Computed values

triclinic Li2Ga2AlGe (P1) was studied in PET-OMat-S (machine-learned potential), where its ΔHf equals -0.2 eV atom⁻¹.
A 2D slab of Sn2SiGeSe8 was studied in LDA (remark: doubtful: it includes the strain energy of another functional's geometry), where its ΔHf equals -0.2 eV atom⁻¹.
Cd3PbS2Se2 (I4/mmm) was studied in PBEsol, where its ΔHf equals -0.5 eV atom⁻¹.
trigonal InGaSeTe (P3m1) was studied in r2SCAN (remark: doubtful: it includes the strain energy of another functional's geometry), where its ΔHf equals -0.6 eV atom⁻¹.
Within SevenNet-l3i5 (machine-learned potential), tetragonal Hf2Ag (I4/mmm) is found to have a ΔHf of -0.1 eV atom⁻¹.
Ir2B3 (C2/m) was studied in PBE, where its ΔHf equals -0.1 eV atom⁻¹.
monoclinic SiGe5P8 (Pm) was studied in PBE, where its ΔHf equals 0.2 eV atom⁻¹.
Within SCAN, trigonal HgSe (P3221) (remark: doubtful: it includes the strain energy of another functional's geometry) is found to have a ΔHf of -0.2 eV atom⁻¹. Measurements on HgSe (F-43m) find a formation enthalpy of -46 kJ/mol (298 K, thermochemical tables).